First-principles data

Compound, Space group, observed, Method, Cell volume per atom [Å³/atom]
Ba3Zn11, Immm, -, DFT (r2SCAN), 22.7
CoPt3Te8, C2/m, -, r²SCAN+rVV10, 24.4
Cs2KGdF6, I4/m, -, DFT (r2SCAN), 21.4
RbCdTiCl6, Cc, -, r²SCAN+U+rVV10, 29.6
MnPt6Sn, P4/mmm, -, DFT (r2SCAN), 15.7
EuS, Pm-3m, EuS (Fm-3m): volume = 26.58 Å³/atom (diffraction), DFT (r2SCAN), 23.0
Pd5In2Ga, Pbam, -, DFT (r2SCAN), 16.0
Pd6PtCu, P4/mmm, -, DFT (r2SCAN), 14.6
Li2AgUBr8, P-1, -, r²SCAN+U, 32.0
IrPd2Al4, Cmmm, -, DFT (r2SCAN), 15.2
BaMg2In2, I4/mmm, -, DFT (r2SCAN), 29.9
RaNH, I4mm, -, DFT (r2SCAN), 19.2
Na4Ca2GeAs4, Cc, -, r²SCAN+rVV10, 24.8
MgRh4Sn6, I-42m, -, DFT (r2SCAN), 20.8
GeSbSe, Pnna, -, r²SCAN+rVV10, 29.7
C12H16O6, P-1, -, r²SCAN+rVV10, 8.7
Mg5Ag5Ga2, C2/m, -, DFT (r2SCAN), 18.0
Sr2Rh2CuGe3, Amm2, -, DFT (r2SCAN), 20.0
Cu3Au2Zn6, Imm2, -, DFT (r2SCAN), 14.3
CaMg30NbO32, P4/mmm, -, DFT (r2SCAN), 9.6
CuZnMo2O8, P1, -, DFT (r2SCAN), 14.3
C7H5NOS, P-1, -, r²SCAN+rVV10, 10.4
Cu5As, Cmmm, -, DFT (r2SCAN), 12.3
Ca3Ga2Sn4, C2/m, -, DFT (r2SCAN), 27.5
In2(C2O4)3·6H2O, P2_1/c, -, r²SCAN+rVV10, 9.4
La2Rh2Ir5, R-3m, -, DFT (r2SCAN), 18.1
C12H9CdCl2N3, P-1, -, r²SCAN+rVV10, 10.8
CsAgBr6, P-1, -, r²SCAN+rVV10, 32.4
Sc4Mg5In, C2/m, -, DFT (r2SCAN), 22.7
Rb3Pr3P4S16, P-1, volume = 26.72 Å³/atom (diffraction), r²SCAN+rVV10, 26.6
BaScBS4, P21/m, -, DFT (r2SCAN), 21.1
C14H12BrF3O2, P2_1, -, r²SCAN+rVV10, 10.4